Crystal	Space group	Method	Result	observed
Ni7Cu	Fm-3m	r2SCAN meta-GGA	density of states at the Fermi energy 1.11 per eV per atom	-
cubic Cs$_3$MoF$_6$	Fm-3m	r²SCAN+U	magnetization 0.15 T	-
hexagonal Ti$_3$SbTe$_3$	P6$_3$/m	r²SCAN+rVV10	3d orbital population per Ti atom (occupied states) 2.9; band center ε_3d − E$_F$ of occupied Ti states -1.88 eV; 5s orbital population per Sb atom (occupied states) 1.6; band center ε_5s − E$_F$ of occupied Sb states -9.73 eV; 5p orbital population per Sb atom (occupied states) 3.8; band center ε_5p − E$_F$ of occupied Sb states -2.99 eV	-
rhombohedral TeS$_2$	R-3m	r²SCAN+rVV10	compression modulus 32 GPa	-
tetragonal Fe$_2$MnAl	I4mm	r2SCAN meta-GGA	net magnetic moment μ 0.0 Bohr magnetons per atom	Fe2MnAl (Fm-3m): saturation moment per atom 0.295 μB (spontaneous magnetisation)
monoclinic CaBeB$_2$O$_5$	P2$_1$/c	r2SCAN meta-GGA	elastic shear modulus 66.2 GPa; modulus of elasticity 151 GPa; ν 0.14; calculated density 3.06 g cm⁻³; bulk modulus of elasticity 54.4 GPa; elastic anisotropy index Aᵁ 1.9	-
orthorhombic Ca$_2$Au$_3$Ga	Fmmm	r2SCAN meta-GGA	volume-specific absorption cross-section σ$_{abs}$/V of a small sphere in H₂O (400–700 nm) 26 μm²/μm³; volume-specific absorption cross-section σ$_{abs}$/V of a small sphere in H₂O (700–1350 nm) 9.9 μm²/μm³	-
ScNbC2	P63/mmc	r2SCAN meta-GGA	avg. Bader charge (Sc) 1.70 e; avg. Bader charge (Nb) 1.83 e; avg. Bader charge (C) -1.76 e	-
rhombohedral SrMgZn$_{17}$	R3m	r2SCAN meta-GGA	calculated energy gap 0.0 eV	-
triclinic C$_{16}$H$_{34}$Cu$_2$N$_8$O$_2$PtS$_4$	P-1	r²SCAN+rVV10	effective density of states at the valence band edge at 300 K 4.2e+20 per cm³; spacing between the uppermost valence band and the next one of like spin 0.19 eV; energy separation between the spin-up and spin-down valence-band maxima 0.39 eV	-
monoclinic Y$_2$Cr$_4$Zn$_3$C$_3$	C2/c	r2SCAN meta-GGA	formation enthalpy -0.2 eV per atom	-
orthorhombic CsRbPtSe$_2$	Imm2	r²SCAN+rVV10	shortest Pt–Se distance 2.49 angstrom; shortest Rb–Se distance 3.51 angstrom; shortest Cs–Se distance 3.55 angstrom	-